Task: estimate the MACE-MPA-0 (machine-learned potential) result for CsCl-type AuMg (biaxial ε∥ = +1.5%, (001) plane).
Answer: volume 18.2 Å3/atom
Experiment gives unstrained AuMg (Pm-3m) a volume of 17.31 Å³/atom (diffraction).

Q: What does PBEsol give for Zr3Pd4Sb4 (I-42m, tetragonal)?
A: The volume is 22.4 Å3/atom.

Task: estimate the PET-OMat-S (machine-learned potential) result for KScTeSe (P1, triclinic).
Answer: volume 29.9 Å3/atom

Q: What does HSEsol give for La2Cu (I4/mcm)?
A: The volume is 28.0 Å3/atom.

Task: estimate the r²SCAN result for FeCuP (P4/nmm, tetragonal).
Answer: volume 11.9 Å3/atom

Q: What does PET-OMat-S (machine-learned potential) give for LiBeSb (P6_3mc, hexagonal)?
A: The volume is 17.0 Å3/atom.
In experiments on it, the volume is 16.78 Å³/atom (diffraction).

Q: What does r²SCAN give for Ta2NbCN2 (Imm2, orthorhombic)?
A: The volume is 11.7 Å3/atom.

Q: What does PET-OMAD-S (machine-learned potential) give for wurtzite BP?
A: The volume is 11.6 Å3/atom.
When BP (F-43m) is measured, the volume is 11.77 Å³/atom (diffraction).

Task: estimate the BEEF-vdW result for Co2NiGe3 (C2/m, monoclinic).
Answer: volume 13.2 Å3/atom

Q: What does r²SCAN+rVV10 give for Cd2Pb2BiAs3 (C2, monoclinic)?
A: The volume is 31.5 Å3/atom.

Q: What does PBEsol give for InGa2Al2N5 (Cm, monoclinic)?
A: The volume is 11.7 Å3/atom.

Q: What does SevenNet-l3i5+D3(BJ) (machine-learned potential) give for ZnMg3S3Se (R3m, rhombohedral) (biaxial ε∥ = +1%, (11-20) plane)?
A: The volume is 22.6 Å3/atom.

Q: What does HSE06 give for WCo3Al2 (P4/mmm, tetragonal) (biaxial ε∥ = -1.5%, (001) plane)?
A: The volume is 11.3 Å3/atom.

Q: What does MS0 give for Mg3Hg2ZnS6 (P3m1, trigonal)?
A: The volume is 23.3 Å3/atom.

Q: What does LDA give for Co2HfSi2 (I4/mmm, tetragonal)?
A: The volume is 12.6 Å3/atom.

Task: estimate the PBEsol result for Hf2TaIr (P4/mmm, tetragonal).
Answer: volume 18.1 Å3/atom

Q: What does HISS+SOC give for In3Ga2AsSb4 (R3m, rhombohedral) (uniaxially strained by -2.25% along [0001])?
A: The volume is 30.2 Å3/atom.

Q: What does r²SCAN give for MgCd2S2Se (Imm2, orthorhombic) (under 3 GPa pressure)?
A: The volume is 24.4 Å3/atom.

Task: estimate the r²SCAN result for LiPd2Cu9 (P-3m1, trigonal).
Answer: volume 12.2 Å3/atom

Task: estimate the r²SCAN+D4 result for CsCuClBr (Cmcm, orthorhombic).
Answer: volume 29.9 Å3/atom

Q: What does r²SCAN give for Rb2CdZrO4 (I-4, tetragonal)?
A: The volume is 20.0 Å3/atom.

Task: estimate the LDA result for SrZn2AlSi (Imm2, orthorhombic).
Answer: volume 18.2 Å3/atom

Task: estimate the HSE06 result for RhNiHg2 (P4/mmm, tetragonal).
Answer: volume 16.0 Å3/atom

Q: What does TM give for CaZrN2 (R-3m, rhombohedral)?
A: The volume is 13.3 Å3/atom.